DFT results

Crystal & Space group & Case & Theory & Remark & Formation energy [eV/atom] & experiment \\
\hline
Al3BAs4 & P-43m & - & PBE+D3(BJ) & doubtful: it includes the strain energy of another functional's geometry & -0.18 & - \\
CdHgS$_{4}$Zn$_{2}$ & P3m1, No. 156 & - & MACE-MPA-0 (machine-learned potential) & - & -0.57 & - \\
ordered GeS$_{0.5}$Se$_{0.5}$ & P4/mmm, No. 123 & - & PBE & doubtful: it includes the strain energy of another functional's geometry & -0.20 & - \\
Cd$_{16}$MnPr$_{6}$Pt$_{7}$ & Fm$\bar{3}$m, No. 225 & - & PBE & - & -0.41 & - \\
D022 tantalum trialuminide & - & - & MACE-MPA-0 (machine-learned potential) & - & -0.34 & formation enthalpy -95.3 kJ/mol (298 K, Knudsen effusion mass spectrometry) \\
Cu$_{2}$In$_{2}$SSe$_{3}$ & C2, No. 5 & - & SevenNet-l3i5+D3(BJ) (machine-learned potential) & - & -0.42 & - \\
GePb3C6 & Cm & - & rSCAN & doubtful: it includes the strain energy of another functional's geometry & 0.93 & - \\
N$_{3}$TiZr$_{2}$ & P$\bar{3}$m1, No. 164 & - & MACE-MPA-0 (machine-learned potential) & - & -1.71 & - \\
CoMnNi & P3m1, No. 156 & - & PBE & - & 0.12 & - \\
Ge$_{2}$HfSi & P$\bar{4}$m2, No. 115 & - & rVV10 & - & 0.38 & - \\
ordered In$_{0.5}$Al$_{0.5}$Bi & Pmmm, No. 47 & - & RPBE & - & 0.16 & - \\
Cd$_{6}$Mg$_{2}$S$_{3}$Se$_{5}$ & Cm, No. 8 & - & r2SCAN & - & -0.95 & - \\
Nb4SSe7 & Pm & - & PBE+D3(BJ) & - & -0.89 & - \\
NbO$_{6}$Sr$_{2}$Ti & I4/m, No. 87 & - & SevenNet-l3i5 (machine-learned potential) & - & -2.96 & - \\
VWS2Se2 & P3m1 & - & LDA & doubtful & -0.86 & - \\
CuPbTe$_{2}$ & P4/mmm, No. 123 & - & PET-OMat-S (machine-learned potential) & - & 0.06 & - \\
Al$_{4}$N$_{3}$P & P$\bar{4}$3m, No. 215 & - & PBE & - & -0.93 & - \\
Ag3Sb & Pm-3m & - & PBEsol & - & 0.01 & Ag3Sb (Pmm2): formation enthalpy 0.841 kJ/mol, or 0.002179 eV/atom (298.15 K, solid-state galvanic cell) \\
pyrite-type palladium diselenide & - & input geometry: Pbca & r2SCAN+rVV10 & - & -0.30 & - \\
Ba2Si3Ge & C2221 & - & PBEsol & - & -0.42 & - \\
HgMnSSe & R3m, No. 160 & - & PET-OMat-S (machine-learned potential) & not the ground state & -0.30 & - \\
Ga$_{3}$N$_{4}$Y & P$\bar{4}$3m, No. 215 & - & PET-OMat-S (machine-learned potential) & - & -0.63 & - \\
BIn$_{5}$N$_{6}$ & R3, No. 146 & - & MACE-MPA-0 (machine-learned potential) & - & 0.04 & - \\
Al$_{8}$S$_{3}$Se$_{3}$Te$_{2}$ & P3m1, No. 156 & - & PBE+D3(BJ) & - & -0.61 & - \\